Calculated properties

C14H14Cl2N2O4Pt in C2/c
functional: PET-OMat-S+D3(BJ) (machine-learned potential)
volume: 10.8 Å³/atom
measured: volume 10.99 Å³/atom (150 K, diffraction)

C54H58Sn2 in P-1
functional: PET-OMAD-S+D3(BJ) (machine-learned potential)
bulk modulus: 8 GPa

NbVO4 in Pmn2_1
functional: HISS
largest spin moment on one atom: 1.622 μB

Ca2AgBiTe4 in P2/m
functional: AM05
formation energy: -0.79 eV/atom

ZrSnTeS2Se in Cm
functional: r²SCAN+rVV10
density: 4.941 g/cm³
mean distance to the nearest neighbour: 2.636 Å
lattice constant a: 12.85 Å
lattice constant b: 7.579 Å
lattice constant c: 9.122 Å
β of the conventional cell: 133.3 °

Ca2BiTaO6 in Amm2
functional: r²SCAN
computed band gap: 3.48 eV

L12 Ni3Al, -1.6% uniaxial strain along [111]
functional: PBEsol
lattice constant a: 3.509 Å
density: 7.806 g/cm³
mean distance to the nearest neighbour: 2.465 Å
shortest distance from Ni to its first shell of neighbours: 2.465 Å
longest distance from Ni to its first shell of neighbours: 2.497 Å
mean transverse strain: 0.362 %
measured: unstrained Ni3Al (L1_2 (γ'), Pm-3m): a = 3.57 Å (298 K, stoichiometric); unstrained Ni3Al (Pm-3m): density 7.5 g/cm³

RhPt2AlGa in Cmmm, -1.2% biaxial strain in the (100) plane
functional: r²SCAN
lattice constant a: 2.972 Å
lattice constant b: 16.61 Å
lattice constant c: 5.855 Å
density: 13.55 g/cm³
mean distance to the nearest neighbour: 2.546 Å
shortest distance from Al to its first shell of neighbours: 2.537 Å

CuCd2ScTe4 in Aem2
functional: PET-OMAD-S (machine-learned potential)
bulk modulus: 46 GPa

CSe2 in P-3m1
functional: vdW-DF-C09
density of states within about 0.2 eV of the Fermi level: 0.568 states/eV per atom
mean Fermi velocity: 6.068 10⁵ m/s

RbKCsP in P63mc
functional: PET-OMat-S (machine-learned potential)
remark: without LO-TO splitting
highest zone-center phonon: 161 cm-1

SnTeS4 in P-1, +1% biaxial strain in the (100) plane, other dimensions held
functional: GW (G0W0 from r²SCAN)
computed smallest direct gap: 1.619 eV

Ti4GaC2O in P-6m2
functional: LDA
computed band gap: 0.00 eV

Cd4SnSe2Te3 in R3m
functional: PBEsol
volume: 25.8 Å³/atom

tetragonal CsSnBr3
functional: PBEsol
median energy of the optical transitions: 3.628 eV

In2GeS4 in I-4m2, at 2 GPa
functional: r²SCAN
change in volume: -3.003 %